Calculated properties

Pd2Ti in I4/mmm, tetragonal, (001)-oriented surface, thickness t = 17.2 Å
functional: DFT (r2SCAN)
density of states N(E) averaged over approximately EF ± 0.2 eV: 0.816 states/eV per atom

Au5AgSb in P4/mmm, neutral Sb vacancy, 28-atom cell, from the pure elements
functional: r²SCAN+rVV10
defect formation enthalpy ΔHf: 1.0 eV

fergusonite O4TaY in C2/c, monoclinic, Cu at the Ta position, with 25% copper
functional: HSE12s
remark: doubtful
theoretical max. energy gap near EF: 2.593 eV
measured: undoped O4TaY (C2/c): band gap 5.0 eV (transmittance)

CHfN4Zr4 in Imm2, orthorhombic
functional: PET-OMAD-S (machine-learned potential)
remark: without LO-TO splitting
highest-frequency Γ mode without LO–TO splitting: 595 1/cm

RhRuZr4 in P4/mmm, tetragonal, (101)-oriented surface, thickness t = 15.6 Å
functional: hybrid DFT (HSE06)
density of states N(E) averaged over approximately EF ± 0.2 eV: 0.659 states/eV per atom

In4Se3S in Imm2, Sb substituting for Se (site 1 of 3), 1 in 12
functional: r²SCAN+D3(BJ)
unit-cell edge length a: 4.017 Å
b-axis lattice constant: 33.26 Å
c-axis length: 6.959 Å
average of the 3 shortest interatomic distances from the doping site: 2.763 Å
ΔV_atom/V_atom: 0.919 %

LaAg3Zn2 in P63/mmc
functional: hybrid DFT (HSE06)
remark: doubtful: it includes the strain energy of another functional's geometry
formation enthalpy: -0.2 eV/atom

CaLa2Zn in P4mm, tetragonal, (110)-oriented surface, thickness t = 10.3 Å
functional: rev-vdW-DF2
theoretical band gap: 0.0 eV

Fe3GeSn, (10-11) surface slab, approximately 8 Å thick, indexed in the ordered unit cell, with Co on the outermost Fe sites
functional: DFT (PBEsol)
magnetization M: 1.1 μB per atom

AuBaGa in P213, cubic
functional: DFT (r2SCAN)
density of states N(E) averaged over approximately EF ± 0.4 eV: 0.366 states/eV per atom

In6PSb5 in C2, (100) surface, 6.8 Å film
functional: DFT-LDA
theoretical band gap: 0.3 eV

6R-Se2Ta in R3m, rhombohedral, As at the Ta position (site 2 of 2), on 1 of 8 sublattice sites
functional: LDA+U
density of states N(E) averaged over approximately EF ± 0.4 eV: 0.405 states/eV per atom

NiS3SnTi in P21/m, monoclinic, two-dimensional crystal, 2-layer
functional: rVV10
cleavage energy: 0.8 J/m^2

Rh4Sc in I4/m, tetragonal, (110)-oriented surface, thickness t = 8.6 Å
functional: SCAN+rVV10
remark: doubtful: it includes the strain energy of another functional's geometry
E_surf: 3.0 J/m^2

Co8MoNiTa2 in P3m1, trigonal, neutral Co vacancy (next to 6 Co, 2 Mo, 1 Ni and 3 Ta), 36-atom cell, chemical potentials of the pure elements
functional: PET-OMat-S (machine-learned potential)
defect formation enthalpy ΔHf: 1.3 eV

SrIrO4 in C2/c
functional: DFT (PBEsol)
formation enthalpy: -1.5 eV/atom

Cd6Pb2SSe4Te3 in Fmm2, orthorhombic
functional: DFT (r2SCAN)
formation enthalpy: -0.6 eV/atom

In2SnS in I-42d
functional: hybrid DFT (HSE06)
theoretical HOMO-LUMO energy gap ΔEHL: 0.185 eV

MgInBr3 in Pnma, (001) surface, 22.7 Å film
functional: HSE06@PBE
IP: 6.1 eV

Ba3SnN in Pm-3m, neutral Sn interstitial, 40-atom cell
functional: DFT (r2SCAN)
max. displacement of host atoms: 0.977 Å

Rh, Al at a substitutional site, on 1 of 27 sublattice sites
functional: DFT (r2SCAN)
unit-cell edge length a: 3.799 Å
average of the 12 shortest interatomic distances from the doping site: 2.665 Å
ΔV_atom/V_atom: -0.053 %

Br3CsCu in C2221, orthorhombic, neutral Cs vacancy (18-fold site), 40-atom cell, chemical potentials of the pure elements
functional: DFT (PBEsol)
defect formation enthalpy ΔHf: 4.3 eV

GeHfO8Sn2 in Cmmm, orthorhombic, (100)-oriented surface, thickness t = 9.9 Å
functional: HISS+SOC
theoretical band gap: 3.6 eV

Sc4Zr in I4/m, tetragonal, (110)-oriented surface, thickness t = 15.2 Å
functional: DFT (r2SCAN)
density of states N(E) averaged over approximately EF ± 0.2 eV: 1.403 states/eV per atom